LiCu3ZrTe4 (P-43m) by HSE03 -> strong-absorption edge at α = 10 × 10⁴ cm⁻¹ 2.679 eV, reflectivity R(λ = 589 nm) 27.48 %, n(589 nm) 3.204, k (589 nm) 0.000, n(193 nm) 1.792, k (193 nm) 1.382
Y3TiSn2N2 (P3m1) by rev-vdW-DF2 (remark: doubtful: it includes the strain energy of another functional's geometry) -> formation energy per atom -1.23 eV atom⁻¹
AlIn$_{2}$P$_{2}$As (P3m1, #156) by GFN1-xTB (tight binding) -> lowest q = 0 optical phonon frequency ν$_{opt}$ (minus sign if imaginary) 19.45 cm^-1
RhGe2 (Fm-3m) by HSE -> calculated bandgap energy 0.00 eV
ordered PtGe$_{0.5}$Sn$_{0.5}$ (Amm2, #38) by RPA@r²SCAN -> energy per atom referenced to the Pmmn atomic arrangement 43.34 meV atom⁻¹
C$_{18}$H$_{14}$N$_{2}$S$_{4}$ (P2$_{1}$/c, #14), +1% biaxial strain in the (100) plane by r²SCAN+D4 (remark: doubtful) -> electron band mass 3.53 mₑ
NbCs$_{3}$O$_{2}$S$_{2}$ (Imm2, #44), on the lattice of Cs3VO2S2 by vdW-DF3-opt1 -> calculated bandgap energy 2.99 eV
Pd$_{6}$MnHf (P4/mmm, #123) by LDA -> lowest q = 0 optical phonon frequency ν$_{opt}$ (minus sign if imaginary) 109.3 cm^-1
ordered Hg$_{0.75}$Zn$_{0.25}$S (Amm2, #38), Ima2 order by r²SCAN -> formation energy per atom -0.37 eV atom⁻¹
CuAuO (P2$_{1}$/m, #11), -1% biaxial strain in the (100) plane by GGA-PBEsol -> ΔE vs. the undeformed cell 0.358 meV atom⁻¹, mean in-plane stress σ$_{∥}$ (positive = tensile) -0.351 GPa
Al$_{2}$Sr$_{3}$O$_{6}$ (I4/mmm, #139) by revPBE0 -> calculated E$_{g}$^dir 4.636 eV [experiment: Al2Sr3O6 (Pa-3): band gap = 6.3 eV]
Al (Im$\bar{3}$m, #229) by LDA -> density of states N(E) averaged over approximately E$_{F}$ ± 0.2 eV 0.420 states/eV per atom, mean magnitude of the group velocity on the Fermi surface 16.22 10⁵ m/s
Nb3GaN (Cmcm), +0.8% biaxial strain in the (001) plane by optPBE-vdW -> density of states N(E) averaged over approximately E$_{F}$ ± 0.2 eV 0.491 states/eV per atom
GaV$_{3}$C (Cmcm, #63), at 6 GPa by r²SCAN (remark: doubtful: two programs disagree under PBEsol) -> reflectivity R(λ = 589 nm) 52.39 %, k (589 nm) 3.035, k (193 nm) 2.376
PbK$_{2}$Cl$_{4}$ (C2/m, #12) by r²SCAN -> formation energy per atom -1.85 eV atom⁻¹
P2Te3 (C2/m) by rev-vdW-DF2 (remark: doubtful: it relaxed to a cell whose proportions differ from the given one's by over 8%) -> elastic constant C$_{33}$ 49.01 GPa, elastic constant C$_{44}$ 15.58 GPa, polycrystalline Poisson's ratio ν (Hill average) 0.244
W$_{2}$V$_{6}$Ti$_{3}$Ta (R$\bar{3}$m, #166), R-3m order with 38% unlike pairs by GGA-PBEsol -> formation energy per atom -0.01 eV atom⁻¹
WSc$_{6}$O$_{12}$ (R$\bar{3}$, #148) by evGW0@PBEsol -> calculated bandgap energy 5.15 eV
Ni6PtGe4 (P3m1) by GGA-PBEsol -> formation energy per atom -0.28 eV atom⁻¹
L12 Pt3Ag (Pm-3m), -1% uniaxial strain along [110] by LDA (remark: doubtful) -> density of states N(E) averaged over approximately E$_{F}$ ± 0.2 eV 0.945 states/eV per atom
Sn$_{2}$SeO$_{5}$ (P$\bar{4}$2$_{1}$c, #114) by SevenNet-0 (machine-learned potential) -> compression modulus 15 GPa
Au$_{3}$PSSe$_{3}$ (Cm, #8) by GGA-PBEsol -> V/N 22.5 A^3/atom
Fe6GaAl5 (Cmmm), no spin by BEEF-vdW -> V/N 11.9 A^3/atom
CO2 (Cmce) by r²SCAN+rVV10 -> total-energy difference E − E_R$\bar{3}$c -1.72 meV atom⁻¹
CaCrCoC2 (I-4m2) by PET-OMat-S (machine-learned potential) -> formation energy per atom -0.11 eV atom⁻¹
Ir$_{3}$UB$_{2}$ (P6/mmm, #191), +1% uniaxial strain along [0001] by GGA-PBEsol -> V/N 13.2 A^3/atom [experiment: unstrained Ir3UB2 (P6/mmm): volume = 13.24 Å³/atom (diffraction)]
ordered Mg$_{0.5}$Zn$_{0.5}$O (Pm, #6) by r²SCAN -> formation energy per atom -2.30 eV atom⁻¹
Al$_{5}$Pd$_{3}$ (Pmmm, #47) by MS-PBEl -> density of states N(E) averaged over approximately E$_{F}$ ± 0.2 eV 0.268 states/eV per atom
VMoS2Se2 (R3m), -2.4% biaxial strain in the (0001) plane by rev-vdW-DF2 -> calculated bandgap energy 0.00 eV
VGaO$_{4}$ (Pnc2, #30) by r²SCAN -> compression modulus 202 GPa
Bi$_{2}$O$_{2}$Te (I4/mmm, #139) by N12 -> reflectivity R(λ = 589 nm) 47.57 %, n(589 nm) 4.877, k (589 nm) 1.634, n(193 nm) 1.327, k (193 nm) 1.964
AgCaCl$_{6}$ (R$\bar{3}$m, #166), on the lattice of BaAgCl6 by GGA-PBEsol -> density of states N(E) averaged over approximately E$_{F}$ ± 0.2 eV 0.263 states/eV per atom